When RbAu5 (P6/mmm) (on the lattice of BaAu5) is calculated with MACE-MPA-0 (machine-learned potential) (remark: without LO-TO splitting), the highest Γ-point phonon frequency is 141 cm^-1.
We ran PBE+D3 on Zn₇S₅Se₂ (I4̄m2) (remark: without LO-TO splitting) and found that its highest Γ-point phonon frequency is 336 cm^-1.
When Sc₅InN₆ (Cmmm) is calculated with MACE-MPA-0 (machine-learned potential) (remark: without LO-TO splitting), the highest Γ-point phonon frequency is 569 cm^-1.
When K2PtC2 (P-3m1) is calculated with GGA-PBEsol (remark: without LO-TO splitting), the highest Γ-point phonon frequency is 1804 cm^-1. Experiment gives it a highest zone-centre phonon of 1840 cm⁻¹ (powder, Raman).
When Hg₅S₃Se₂ (R3m) is calculated with PET-MAD-S 1.6+D3(BJ) (machine-learned potential) (remark: without LO-TO splitting), the highest Γ-point phonon frequency is 275 cm^-1.
When tantalum monoarsenide (I4₁md) is calculated with GGA-PBE (remark: without LO-TO splitting), the highest Γ-point phonon frequency is 251 cm^-1. In the lab, it shows a highest zone-centre phonon of 260.9 cm⁻¹ (non-centrosymmetric body-centred tetragonal, single crystal, 300 K, polarized Raman scattering).
When BiSbSe₂Te (R3m) (-1.2% biaxial strain in the (0001) plane) is calculated with PBE+D3(BJ) (remark: without LO-TO splitting), the highest Γ-point phonon frequency is 186 cm^-1. As measured, unstrained BiSbSe2Te (R3m) has a highest zone-centre phonon of 186.6 cm⁻¹ (5 K, polarised Raman scattering).
We ran SevenNet-l3i5 (machine-learned potential) on bismuth orthoniobate (Cmmm) (remark: without LO-TO splitting) and found that its highest Γ-point phonon frequency is 708 cm^-1. As measured, BiNbO4 (Pnna) has a highest zone-centre phonon of 894 cm⁻¹ (powder, Raman scattering at room temperature).
When Sr₃GaNbO₇ (I4mm) is calculated with MACE-MPA-0 (machine-learned potential) (remark: without LO-TO splitting), the highest Γ-point phonon frequency is 716 cm^-1.
When Al4SbPAs2 (Pm) (-0.75% uniaxial strain along [001]) is calculated with GGA-PBEsol (remark: without LO-TO splitting), the highest Γ-point phonon frequency is 405 cm^-1.
When sodium monosulfide (Fm3̄m) is calculated with PBEsol+D3(BJ) (remark: without LO-TO splitting), the highest Γ-point phonon frequency is 229 cm^-1.
When Sn₆C₅Ge (R3) is calculated with PET-MAD-S 1.6 (machine-learned potential) (remark: without LO-TO splitting), the highest Γ-point phonon frequency is 597 cm^-1.
When AlNbC₂ (P6₃mc) is calculated with MACE-MPA-0+D3(BJ) (machine-learned potential) (remark: without LO-TO splitting), the highest Γ-point phonon frequency is 523 cm^-1.
When Cu3Sn (P63/mmc) (+3% uniaxial strain along [1-100]) is calculated with GGA-PBEsol (remark: doubtful: the k-mesh, or the interpolation on it, may be too coarse; without LO-TO splitting), the highest Γ-point phonon frequency is 229 cm^-1.
We ran PBE+D3(BJ) on WMoSe4 (P-6m2) (+1.5% biaxial strain in the (0001) plane) (remark: without LO-TO splitting) and found that its highest Γ-point phonon frequency is 345 cm^-1.
We ran MACE-MPA-0 (machine-learned potential) on InGaAlN₃ (Cmc2₁) (remark: without LO-TO splitting) and found that its highest Γ-point phonon frequency is 716 cm^-1.
When platinum dialuminide (I4/mmm) is calculated with PET-OMat-S (machine-learned potential) (remark: without LO-TO splitting), the highest Γ-point phonon frequency is 427 cm^-1.
We ran MACE-MPA-0 (machine-learned potential) on Al₈C₃Si₃ (Cm) (remark: without LO-TO splitting) and found that its highest Γ-point phonon frequency is 678 cm^-1.
We ran GGA-PBEsol on elemental rhodium (P6₃/mmc) (remark: without LO-TO splitting) and found that its highest Γ-point phonon frequency is 253 cm^-1.
When germanium(IV) oxide (C222₁) is calculated with GGA-PBE (remark: without LO-TO splitting), the highest Γ-point phonon frequency is 978 cm^-1. In the lab, GeO2 (rutile-type, P42/mnm) shows a highest zone-centre phonon of 873 cm⁻¹ (300 K, micro-Raman spectroscopy).
We ran r²SCAN on AuCu3-type ThSn₃ (Pm3̄m) (remark: without LO-TO splitting) and found that its highest Γ-point phonon frequency is 133 cm^-1.
When CdZnTe₂ (P3m1) (-2.4% biaxial strain in the (0001) plane) is calculated with PET-OMat-S (machine-learned potential) (remark: without LO-TO splitting), the highest Γ-point phonon frequency is 168 cm^-1.
When δ1-molybdenum mononitride is calculated with r²SCAN (remark: without LO-TO splitting), the highest Γ-point phonon frequency is 504 cm^-1.
We ran GGA-PBE on RuTe2 (Pa-3) (remark: without LO-TO splitting) and found that its highest Γ-point phonon frequency is 219 cm^-1. In experiments on it, the highest zone-centre phonon is 247 cm⁻¹ (single crystal, 80 K, far-infrared reflectance peak).
We ran rVV10 on TiMo₃Te₈ (P6̄m2) (remark: without LO-TO splitting) and found that its highest Γ-point phonon frequency is 270 cm^-1.
When CdAl₂SnO₆ (P6̄m2) is calculated with DFT-LDA (remark: without LO-TO splitting), the highest Γ-point phonon frequency is 755 cm^-1.
We ran GGA-PBE on zinc monoxide (P4₂/mnm) (remark: without LO-TO splitting) and found that its highest Γ-point phonon frequency is 550 cm^-1. Experiment gives ZnO (P63mc) a highest zone-centre phonon of 552 cm⁻¹ (the silent B1 mode, at 10 K, by inelastic neutron scattering, on a single crystal).
When B1 tin monocarbide is calculated with SevenNet-l3i5 (machine-learned potential) (remark: without LO-TO splitting), the highest Γ-point phonon frequency is 327 cm^-1.
When TaHg₃ (Pm3̄m) is calculated with SevenNet-0 (machine-learned potential) (remark: without LO-TO splitting), the highest Γ-point phonon frequency is 122 cm^-1.
We ran MACE-MPA-0 (machine-learned potential) on AgCuPtSn (F4̄3m) (remark: without LO-TO splitting) and found that its highest Γ-point phonon frequency is 150 cm^-1.
When zinc-blende gallium monoarsenide (-1.5% biaxial strain in the (001) plane) is calculated with revPBE (remark: without LO-TO splitting), the highest Γ-point phonon frequency is 258 cm^-1. In experiments on unstrained GaAs (F-43m), the highest zone-centre phonon is 267.5 cm⁻¹ (zone-centre TO phonon).
When a sheet of boron nitride (+1.5% biaxial strain in its plane) is calculated with GGA-PBE (remark: without LO-TO splitting), the highest Γ-point phonon frequency is 1264 cm^-1.